Computed values

[PBE+U] trigonal K14MnNiO9 (P3): largest spin moment on one atom = 4.530 μB
[PET-OMAD-S (machine-learned potential)] In3AlN2As2 (C2): formation energy = -0.2 eV per atom
[GLLB-SC] RbAlO2 (Fd-3m): calculated smallest direct gap = 7.223 eV
[r²SCAN+rVV10] trigonal ZrSi3O8 (P3m1): calculated band gap = 4.8 eV
[GGA-PBE] anatase TiO2, (001) biaxial strain, ε = -1.5%: calculated band gap = 2.3 eV [measured: unstrained TiO2 (anatase, I41/amd): band gap 3.2 eV]
[LDA] NiAs2 (C2/c): lattice constant a = 6.540 Å, lattice constant b = 5.882 Å, lattice constant c = 5.892 Å, density = 6.920 g/cm³, mean distance to the nearest neighbour = 2.266 Å, β of the conventional cell = 118.0 ° [measured: NiAs2 (rammelsbergite, Pnnm): density 7.091 g/cm³ (300 K)]
[GGA-PBEsol] AgTaP2 (R-3m), at 2.5 GPa: lattice constant a = 3.110 Å, lattice constant c = 23.11 Å, density = 9.023 g/cm³, mean distance to the nearest neighbour = 2.572 Å, shortest distance from P to its first shell of neighbours = 2.509 Å, longest distance from P to its first shell of neighbours = 3.110 Å
[PET-MAD-S 1.6 (machine-learned potential)] trigonal CsRbTiF6 (P3m1): volume = 17 Å³ per atom
[optB88-vdW] monoclinic GeSn2S3Se3 (Cm): formation energy = -0.3 eV per atom
[r²SCAN] SrCaC2O6 (Pmc21), +1.5% biaxial strain in the (001) plane (remark: doubtful): hole mass (harmonic mean over directions) = 3.806 m_e
[GGA-PBEsol] orthorhombic ordered Ga0.5Al0.5Sb (Pmn2_1) (remark: doubtful): mean electron effective mass = 0.04 electron masses
[GGA-PBE] rhombohedral SrTiO3 (R3m), +2.25% (11-20) biaxial strain, out-of-plane dimension fixed (remark: doubtful: the cells may differ in a second way, such as a distortion that only some of them made, so their differences needn't come from the stated change): mean distance to the nearest neighbour = 2.037 Å, shortest distance from O to its first shell of neighbours = 1.867 Å, longest distance from O to its first shell of neighbours = 2.183 Å
[PBE+U] tetragonal Mg5Eu9Ni4 (P4/mmm): volume = 29 Å³ per atom
[RPBE] MnBi2Te4, two-dimensional crystal, ε_biax = +2% in plane: largest spin moment on one atom = 4.162 μB
[GFN1-xTB (tight binding)] zinc-blende AlAs (F-43m): transverse speed of sound in a polycrystal = 2.652 km/s, elastic Debye temperature = 317.0 K [measured: Debye temperature 417 K (cubic, 300 K)]
[WC] hexagonal La2O3 (P-3m1), -3% (0001) biaxial strain, out-of-plane dimension fixed: hole mass (harmonic mean over directions) = 1.181 m_e
[AM05] orthorhombic Sn2Zn3O5 (Imm2): volume = 15 Å³ per atom
[r²SCAN+rVV10] tetragonal BaTi3O6 (P4/mmm): net magnetic moment = 0.2 μB per atom
[HSE] rhombohedral ordered In0.5Ga0.5Bi (R3m), keeping the InGaSb2 lattice: calculated band gap = 0.0 eV
[HSE06@PBE] SiO2 (I4/mmm), at 9 GPa: calculated smallest direct gap = 7.181 eV [measured: SiO2 (P42/mnm) at ambient pressure: optical gap 8.75 eV (single crystal, 290 K, optical absorption threshold)]
[GGA-PBEsol] B2 CoFe (Pm-3m): volume = 11 Å³ per atom [measured: volume 11.66 Å³/atom (diffraction)]
[GGA-PBE] trirutile ZnTa2O6: mean electron effective mass = 0.95 electron masses
[GGA-PBEsol] cubic ordered Mg0.75Zn0.25O (Pm-3m), P = 10 GPa: static dielectric constant = 11
[r²SCAN+D3(BJ)] W3NbS4Te4 (Pm), +2.4% biaxial strain in the (010) plane, other dimensions held: mean distance to the nearest neighbour = 2.543 Å, shortest distance from Nb to its first shell of neighbours = 2.422 Å, longest distance from Nb to its first shell of neighbours = 2.422 Å
[PBE+D3(BJ)] cinnabar-type HgSe, keeping the HgS lattice: bulk modulus = 49 GPa [measured: HgSe (zinc blende, F-43m): bulk modulus 51.6 GPa (high-pressure elastic constant measurement)]
[GGA-PBE] rhombohedral ordered Ga0.5In1.5O3 (R3), keeping the ScIn3O6 lattice: hole mass (harmonic mean over directions) = 1.736 m_e
[LDA] orthorhombic TaVWN3 (Amm2), P = 1.5 GPa: density of states within about 0.2 eV of the Fermi level = 0.406 states/eV per atom
[MACE-MPA-0 (machine-learned potential)] orthorhombic CaMnBiBr (Pmm2) (remark: not the ground state; doubtful: it relaxed to a cell whose proportions differ from the given one's by over 8%): lowest optical phonon at the zone centre (negative if imaginary) = 33.22 cm⁻¹
[r²SCAN] Nb2O5 (P2/m), -3% uniaxial strain along [010], other dimensions held: mean distance to the nearest neighbour = 1.890 Å, shortest distance from O to its first shell of neighbours = 1.886 Å, longest distance from O to its first shell of neighbours = 2.235 Å
[GGA-PBE] La2MnVO6 (P4/mmm) (remark: doubtful): net magnetic moment = 0.5 μB per atom
[CHGNet 0.3.0 (machine-learned potential)] orthorhombic Ti3MoCN (Imm2), [010] axis strained uniaxially by +3%: volume = 13 Å³ per atom
[GGA-PBEsol] trigonal Li2MnN2 (P-3m1), [1-100] axis strained uniaxially by +0.75%: largest spin moment on one atom = 2.497 μB, energy relative to the unstrained cell = 0.433 meV/atom, uniaxial stress, positive in tension = 2.236 GPa